DFT results

vdW-DF3-opt2 gives Hg$_2$Cd$_2$S$_3$Te [No. 160] a volume of 28.1 Å³ per atom. HISS predicts that the Fe-Mn compound FeMn$_4$ [No. 87] (remark: not the ground state; doubtful) has a volume of 10.4 Å³ per atom. PET-OMAD-S (machine-learned potential) gives VW$_2$CN$_2$ [No. 5] (pressure: 10 GPa) a volume of 9.4 Å³ per atom. mBEEF gives Cu$_2$HgSiSe$_2$Te$_2$ [No. 42] a volume of 25.2 Å³ per atom. PBEsol predicts that the Pt-In compound Pt$_3$In [No. 194] has a volume of 16.0 Å³ per atom. Experimentally, Pt3In (Pm-3m) has a volume of 15.86 Å³/atom (diffraction). r2SCAN predicts that Cs2RuClBr5 [I4mm] has a volume of 34.4 Å³ per atom. PET-OMAD-S (machine-learned potential) gives CaAl2Si2-type BaMg2As2 [P-3m1] a volume of 26.5 Å³ per atom. r2SCAN predicts that yttrium nitride [No. 194] has a volume of 17.2 Å³ per atom. When YN (Fm-3m) is measured, the volume is 14.65 Å³/atom (diffraction). LDA gives Sr4Br7Cl [Pm] a volume of 31.3 Å³ per atom. HSE06 predicts that the Mg-Ta-Co compound MgTaCo$_2$ [No. 123] (+1.6% (001) biaxial strain) (remark: doubtful) has a volume of 15.4 Å³ per atom. r2SCAN+rVV10 gives nickel aluminum silicide (Ni$_2$AlSi$_2$) [No. 164] a volume of 12.4 Å³ per atom. EAM (force field) gives the Zr-Ta-Ag compound ZrTaAg [No. 129] a volume of 19.5 Å³ per atom. PBEsol predicts that sodium calcium lanthanum fluoride (NaCaLaF$_6$) [No. 143] (-1% (0001) biaxial strain) has a volume of 13.0 Å³ per atom. PBEsol gives Sn3Pb2Si3 [P3m1] (-0.5% biaxial strain in the (10-10) plane) a volume of 29.9 Å³ per atom. HISS+SOC gives HgZn3Te4 [Amm2] a volume of 29.9 Å³ per atom. vdW-DF-cx gives the Ca-Cu-In compound CaCu$_2$In [No. 123] a volume of 18.9 Å³ per atom. LDA gives potassium thallium tantalum selenide (K$_2$TlTaSe$_4$) [No. 121] a volume of 28.7 Å³ per atom. vdW-DF3-opt1 gives HfZr2Se3Te3 [P31m] a volume of 27.1 Å³ per atom. r2SCAN predicts that the Ni-Cu-Al compound Ni$_2$Cu$_2$Al [No. 139] (+1% (001) biaxial strain) has a volume of 11.4 Å³ per atom. SevenNet-l3i5 (machine-learned potential) predicts that TiCuGeSi [No. 129] has a volume of 14.6 Å³ per atom. r2SCAN predicts that Sc5Al3N8 [P4mm] has a volume of 10.4 Å³ per atom. HSE06 predicts that the Ca-Ru-Au compound Ca$_3$Ru$_2$Au [No. 123] (remark: doubtful) has a volume of 22.7 Å³ per atom. PBEsol predicts that the Ta-Mo-W compound TaMoW$_6$ [No. 123] has a volume of 15.8 Å³ per atom. LDA predicts that the Au-Ag-In compound Au$_4$AgIn [No. 12] (under uniaxial strain of +0.8% in the [001] direction) has a volume of 17.2 Å³ per atom. MACE-MPA-0 (machine-learned potential) predicts that the Co-Pt-Cd compound CoPt$_4$Cd [No. 123] has a volume of 15.5 Å³ per atom. PBEsol gives the Ta-Pt-Al compound TaPtAl [No. 216] (under uniaxial strain of -2.4% in the [110] direction) a volume of 17.9 Å³ per atom. r2SCAN+D3(BJ) predicts that magnesium gold arsenide (Mg$_2$AuAs) [No. 225] has a volume of 18.2 Å³ per atom. PET-OMat-S (machine-learned potential) gives sodium indium selenide (NaInSe$_2$) [No. 166] a volume of 25.0 Å³ per atom. Experimentally, it has a volume of 23.79 Å³/atom (diffraction). PET-MAD-S 1.6+D3(BJ) (machine-learned potential) gives CdI2-type tin diselenide (under uniaxial strain of +2% in the [0001] direction) a volume of 26.5 Å³ per atom. In the lab, unstrained SnSe2 (P-3m1) shows a volume of 25.73 Å³/atom (diffraction). PET-MAD-S 1.6 (machine-learned potential) gives actinium potassium selenide (AcKSe$_2$) [No. 166] a volume of 34.0 Å³ per atom. HSE06 predicts that MgLa2 [P4/mmm] has a volume of 34.2 Å³ per atom. PBEsol predicts that BaSr$_3$Mg$_2$Sb$_3$As [No. 8] has a volume of 33.0 Å³ per atom.